| crystal | symmetry | case | functional | remark | highest optical phonon frequency at Γ [cm⁻¹] | measured |
|---|---|---|---|---|---|---|
| Mg2Ta2O7 | C2/m | - | GGA-PBEsol | doubtful; without LO-TO splitting | 948 | - |
| Ag2Cu4Al | Imm2 | - | PET-OMAD-S (machine-learned potential) | without LO-TO splitting | 273 | - |
| Pb2SnZn2Se5 | I4mm | - | PET-OMat-S (machine-learned potential) | without LO-TO splitting | 199 | - |
| Ti2Ag2CoCuAl2 | P-4m2 | - | GGA-PBEsol | without LO-TO splitting | 302 | - |
| Sr3Ta2TiO9 | P-3m1 | - | SevenNet-l3i5 (machine-learned potential) | without LO-TO splitting | 704 | - |
| MnSTe | F-43m | - | vdW-DF-cx | without LO-TO splitting | 480 | - |
| C3H5I5NNb | Pna21 | - | HSE06+D3(BJ) | without LO-TO splitting | 3155 | - |
| Y2AuPt3 | P4mm | - | HSE12 | without LO-TO splitting | 177 | - |
| Co4PtPd2Ni3 | P4mm | - | r2SCAN meta-GGA | without LO-TO splitting | 261 | - |
| B2 WMo | - | - | SevenNet-0 (machine-learned potential) | without LO-TO splitting | 103 | - |
| CaLaSeS | P4mm | - | GGA-PBEsol | without LO-TO splitting | 269 | - |
| Ge | C2/m | - | r2SCAN meta-GGA | without LO-TO splitting | 310 | Ge (diamond, Fd-3m): highest zone-centre phonon = 300.7 cm⁻¹ (single crystal, 298 K, Raman scattering) |
| Mn2O3 | R-3 | -2% biaxial strain in the (0001) plane | r2SCAN meta-GGA | without LO-TO splitting | 623 | - |
| MgTe | F-43m | +0.5% biaxial strain in the (110) plane | GGA-PBEsol | without LO-TO splitting | 237 | unstrained MgTe (phase not stated): zone-centre TO phonon = 235 cm⁻¹ (300 K, Raman spectroscopy) |
| Al2IrCrO8 | Cmmm | - | PET-OMat-S (machine-learned potential) | without LO-TO splitting | 770 | - |
| Li2CN2 | I4/mmm | -1% biaxial strain in the (001) plane | DFT-LDA | without LO-TO splitting | 2104 | unstrained Li2CN2 (I4/mmm): highest zone-centre phonon = 2035 cm⁻¹ (powder, diffuse-reflectance FTIR) |
| MoIrNi | P21/m | - | GGA-PBEsol | without LO-TO splitting | 264 | - |
| Cd2ZnS2Se | P3m1 | at 4.5 GPa | PET-MAD-S 1.6 (machine-learned potential) | without LO-TO splitting | 332 | - |
| MgZrPt4Ga2 | Amm2 | - | MACE-MPA-0 (machine-learned potential) | without LO-TO splitting | 244 | - |
| Cd5BeSe4Te2 | P3m1 | - | PET-OMat-S+D3(BJ) (machine-learned potential) | without LO-TO splitting | 518 | - |
| Ag5Ge | C2/m | - | PET-MAD-S 1.6 (machine-learned potential) | without LO-TO splitting | 157 | - |
| HfZrS2Te2 | - | two-dimensional structure, +1.5% uniaxial strain in its plane, at right angles to a shortest lattice vector | CHGNet 0.3.0 (machine-learned potential) | without LO-TO splitting | 237 | - |
| SbIn3O6 | P21/m | - | SevenNet-l3i5+D3(BJ) (machine-learned potential) | without LO-TO splitting | 609 | - |
| BaTiSe3 | P3m1 | +1.5% shear strain between [0001] and [11-20] | GGA-PBEsol | without LO-TO splitting | 295 | - |
| In8B2AsPSb8 | C222 | - | MACE-MPA-0 (machine-learned potential) | without LO-TO splitting | 366 | - |
| NaScSn2O6 | P4/mmm | - | SevenNet-l3i5+D3(BJ) (machine-learned potential) | without LO-TO splitting | 823 | - |
| LaAu4Al3 | P4/mmm | - | PET-OMAD-S (machine-learned potential) | without LO-TO splitting | 376 | - |
| LuZrN2 | P4/mmm | - | AM05 | without LO-TO splitting | 511 | - |
| PtCu4In | P-6m2 | - | MACE-MPA-0 (machine-learned potential) | without LO-TO splitting | 220 | - |
| RuNiAu5Al | Pmm2 | - | SevenNet-l3i5 (machine-learned potential) | without LO-TO splitting | 225 | - |
| Co3Mo2Al | P4/mmm | - | MACE-MPA-0 (machine-learned potential) | without LO-TO splitting | 340 | - |
| KIrSe2 | R-3m | - | optB88-vdW | without LO-TO splitting | 212 | - |